{"formula": "TiSi2-type TiGe2", "case": "under biaxial strain of +1% in the (001) plane", "xc": "DFT-PBEsol", "lowest optical phonon at the zone centre (negative if imaginary) [cm⁻¹]": 89.15}
{"formula": "ZnAl4As4S", "sg": "#160", "xc": "DFT-r2SCAN", "lowest optical phonon at the zone centre (negative if imaginary) [cm⁻¹]": 53.40, "mean electronic relative permittivity": 7.643, "long-wavelength refractive index (mean over directions)": 2.765}
{"formula": "Bi2Se3", "sg": "#11", "case": "under biaxial strain of -1.5% in the (100) plane", "xc": "DFT-r2SCAN", "lowest optical phonon at the zone centre (negative if imaginary) [cm⁻¹]": 37.93, "mean electronic relative permittivity": 12.89, "long-wavelength refractive index (mean over directions)": 3.591, "experiment": "unstrained Bi2Se3 (R-3m): electronic permittivity = 25.6 (in the basal plane, infrared reflectivity)"}
{"formula": "Ba2SeH2", "sg": "#164", "xc": "DFT-PBEsol", "lowest optical phonon at the zone centre (negative if imaginary) [cm⁻¹]": 71.72, "mean electronic relative permittivity": 4.624, "long-wavelength refractive index (mean over directions)": 2.151, "birefringence (extraordinary less ordinary index)": -0.005}
{"formula": "NiAs-type ScTe", "sg": "#194", "case": "+3% strain along [11-20], no Poisson relaxation", "xc": "DFT-r2SCAN", "lowest optical phonon at the zone centre (negative if imaginary) [cm⁻¹]": 113.6}
{"formula": "InSb", "sg": "Cmcm", "xc": "DFT-r2SCAN", "lowest optical phonon at the zone centre (negative if imaginary) [cm⁻¹]": 16.97}
{"formula": "NiCu2", "sg": "#164", "case": "+2.25% strain along [11-20], no Poisson relaxation", "xc": "DFT-r2SCAN", "lowest optical phonon at the zone centre (negative if imaginary) [cm⁻¹]": 105.8}
{"formula": "infinite-layer SrCuO2", "sg": "#123", "case": "shear strain of +6.75% between the [110] and [001] directions", "xc": "DFT-HSE06", "lowest optical phonon at the zone centre (negative if imaginary) [cm⁻¹]": 132.2}
{"formula": "LaSF", "sg": "P4/nmm", "xc": "DFT-r2SCAN", "lowest optical phonon at the zone centre (negative if imaginary) [cm⁻¹]": 92.38, "mean lattice thermal conductivity at 300 K [W/(m K)]": 4.902, "lattice thermal conductivity across the c axis at 300 K [W/(m K)]": 5.062, "lattice thermal conductivity along the c axis at 300 K [W/(m K)]": 4.583, "mean lattice thermal conductivity at 300 K with a single isotope of each element [W/(m K)]": 4.908}
{"formula": "SrZn2", "sg": "#191", "xc": "SevenNet-0 (machine-learned potential)", "lowest optical phonon at the zone centre (negative if imaginary) [cm⁻¹]": 62.76}
{"formula": "In3AlSbAs3", "sg": "#25", "case": "at p = 2 GPa", "xc": "DFT-PBEsol", "lowest optical phonon at the zone centre (negative if imaginary) [cm⁻¹]": 38.43}
{"formula": "CaBO3", "sg": "#1", "xc": "DFT-PBEsol", "lowest optical phonon at the zone centre (negative if imaginary) [cm⁻¹]": 96.74, "mean electronic relative permittivity": 2.974, "long-wavelength refractive index (mean over directions)": 1.725}
{"formula": "Cs4SeS5", "sg": "#8", "case": "using the Fr4SeS5 cell parameters", "xc": "DFT-PBEsol", "lowest optical phonon at the zone centre (negative if imaginary) [cm⁻¹]": 27.23}
{"formula": "polar orthorhombic ZrO2", "case": "shear strain of +2.4% between the [001] and [010] directions", "xc": "DFT-r2SCAN", "lowest optical phonon at the zone centre (negative if imaginary) [cm⁻¹]": 118.8, "mean electronic relative permittivity": 5.039, "long-wavelength refractive index (mean over directions)": 2.245, "experiment": "unstrained ZrO2 (phase not stated): refractive index = 2.19; unstrained ZrO2 (tetragonal, P42/nmc): electronic permittivity = 4.9 (average over directions)"}
{"formula": "Mg2STe", "sg": "P3m1", "xc": "DFT-PBEsol", "lowest optical phonon at the zone centre (negative if imaginary) [cm⁻¹]": 27.78}
{"formula": "Cu2SnCl6", "sg": "#148", "xc": "PET-OMat-S+D3(BJ) (machine-learned potential)", "lowest optical phonon at the zone centre (negative if imaginary) [cm⁻¹]": 60.01}
{"formula": "Sr2Bi2O7", "sg": "#74", "case": "+1% biaxial strain parallel to (010), zero out-of-plane strain", "xc": "MACE-MPA-0 (machine-learned potential)", "lowest optical phonon at the zone centre (negative if imaginary) [cm⁻¹]": 36.58}
{"formula": "CaNi4O8", "sg": "#166", "case": "+1.5% biaxial strain parallel to (0001), zero out-of-plane strain", "xc": "DFT-PBEsol", "lowest optical phonon at the zone centre (negative if imaginary) [cm⁻¹]": 136.0}
{"formula": "Sn2Pb3Se2Te3", "sg": "#160", "case": "under uniaxial strain of -2.4% in the [1-100] direction", "xc": "DFT-r2SCAN", "lowest optical phonon at the zone centre (negative if imaginary) [cm⁻¹]": -32.31}
{"formula": "CsNaIn2O2", "sg": "Cm", "xc": "DFT-PBEsol", "lowest optical phonon at the zone centre (negative if imaginary) [cm⁻¹]": 56.51, "mean electronic relative permittivity": 6.203, "long-wavelength refractive index (mean over directions)": 2.491}
{"formula": "ZnCdHg2SeTe3", "sg": "#25", "xc": "DFT-PBEsol", "lowest optical phonon at the zone centre (negative if imaginary) [cm⁻¹]": 23.84}
{"formula": "Rb2NaP", "sg": "#194", "case": "under biaxial strain of -0.75% in the (0001) plane", "xc": "DFT (LDA)", "lowest optical phonon at the zone centre (negative if imaginary) [cm⁻¹]": 53.58}
{"formula": "CsRb3K2As2", "sg": "P3m1", "case": "+2% uniaxial strain along [0001]", "xc": "SevenNet-0 (machine-learned potential)", "lowest optical phonon at the zone centre (negative if imaginary) [cm⁻¹]": 34.15}
{"formula": "CsAuF5", "sg": "#12", "xc": "DFT-HSE06", "lowest optical phonon at the zone centre (negative if imaginary) [cm⁻¹]": 45.41}